Simulation summary

Compound	Symmetry	System	Method	Remark	Result	experimental value
ordered Ga₀.₇₅Al₀.₂₅Sb	Pmm2	-	DFT-r2SCAN	-	directionally averaged hole effective mass (harmonic mean) 0.120 m_e	-
ZnSnSe₂	P4mm	at 2 GPa	PBE+D3(BJ)	-	cell parameter a 4.989 Å; unit cell dimension c 11.31 Å; theoretical density 6.053 g/cm^3; average nearest-neighbor distance 2.646 Å; avg. NN distance at the Se site (4 neighbors) 2.679 Å	-
tantalum pentoxide	Pmmn	+0.75% [001] uniaxial strain	DFT-PBEsol	-	cell volume per atom 13.9 A^3/atom	unstrained Ta2O5 (Pmmm): volume 12.73 Å³/atom (diffraction)
Pt2NiPdGe2Si2	Pm	+6.75% shear strain between [100] and [001]	DFT-PBEsol	-	DOS within ~0.2 eV of E_F 0.297 states/eV per atom; total energy per atom referenced to zero strain 21.29 meV atom⁻¹; shear stress τ 6.784 GPa	-
NiCoHfSi₂	Cmme	-	PET-OMat-S (machine-learned potential)	without LO-TO splitting	highest optical phonon frequency at Γ 506 1/cm	-
Ti₂AlCuO₆	R3	under uniaxial strain of -3% in the [1-100] direction, other dimensions fixed	DFT-PBE	-	average nearest-neighbor distance 1.890 Å; shortest Al–X distance (X in the first shell) 1.885 Å; distance from Al to its farthest first-shell neighbor 1.977 Å	-
Zn2STe	P63mc	-	DFT-r2SCAN	without LO-TO splitting	highest optical phonon frequency at Γ 329 1/cm	-
HfZr3N4	P4/mmm	+1.2% biaxial strain in the (001) plane	DFT-PBE	-	cell volume per atom 12.2 A^3/atom	-
ordered In₀.₅Ga₀.₅Se	P3m1	under biaxial strain of +0.75% in the (0001) plane	HSE06@PBE	-	computed minimum direct energy gap 1.016 eV	-
nickel oxide	R-3m	(11-20) biaxial strain, ε_∥ = +2.4%, ε_⊥ = 0	WC	-	maximum spin magnetic moment on a single atom 1.321 Bohr magnetons	unstrained NiO (rhombohedral, R-3m): ordered moment 2 μB (for Ni, neutron diffraction)
wurtzite AlN	P63mc	+1.6% biaxial strain in the (10-10) plane	GW (G0W0@PBE)	-	computed band gap 5.49 eV	unstrained AlN (wurtzite, P63mc): band gap 6.2 eV (298 K)
Pd4Ni3	R-3m	+3% biaxial strain in the (0001) plane, other dimensions held	DFT-PBEsol	-	average nearest-neighbor distance 2.555 Å; shortest Ni–X distance (X in the first shell) 2.435 Å; distance from Ni to its farthest first-shell neighbor 2.746 Å	-
SnGeSi10	Cm	-3% biaxial strain in the (100) plane	AM05	doubtful: the gap is so narrow that the bands may be crossed or inverted	computed minimum direct energy gap 0.620 eV	-
TlSe-type thallium indium ditelluride	I4/mcm	-	DFT-PBE	doubtful: the gap is so narrow that the bands may be crossed or inverted	computed minimum direct energy gap 0.318 eV	-
BiSbSTe₂	-	freestanding sheet	GLLB-SC	-	computed band gap 1.95 eV	-
FeCoAg₂F₇	Ima2	-	PBE+U	-	maximum spin magnetic moment on a single atom 4.400 Bohr magnetons	-
GaAlBAs3	P3m1	-	DFT-r2SCAN	-	cell volume per atom 19.8 A^3/atom	-
Al₂Zr₅C₃	R-3m	-	optB88-vdW	doubtful: it includes the strain energy of another functional's geometry	E_f -0.83 eV atom⁻¹	-
ordered Sn₀.₅Ge₀.₂₅Si₀.₂₅	Pmm2	under biaxial strain of +1.5% in the (100) plane	PET-OMAD-S (machine-learned potential)	-	cell volume per atom 28.0 A^3/atom	-
Hg₃SO₆	P3₁21	-	r²SCAN+D3(BJ)	doubtful	computed minimum direct energy gap 1.160 eV	-
ordered AlSe₀.₇₅S₀.₂₅	P3m1	(0001) biaxial strain, ε_∥ = +3%, ε_⊥ = 0	PBE+D3(BJ)	-	effective mass of electrons 0.67 m_e	-
GaAl2Sb3	I-4m2	-1% uniaxial strain along [001]	MACE-MPA-0 (machine-learned potential)	without LO-TO splitting	highest optical phonon frequency at Γ 292 1/cm	-
PbHgLi₂	P6₃/mmc	-	PET-OMat-S (machine-learned potential)	-	lowest optical-branch frequency at the BZ center (negative for an imaginary mode) -45.25 1/cm	-
CuPt-ordered Ga2PAs	R3m	+2% uniaxial strain along [11-20]	PET-OMAD-S (machine-learned potential)	-	cell volume per atom 21.6 A^3/atom	-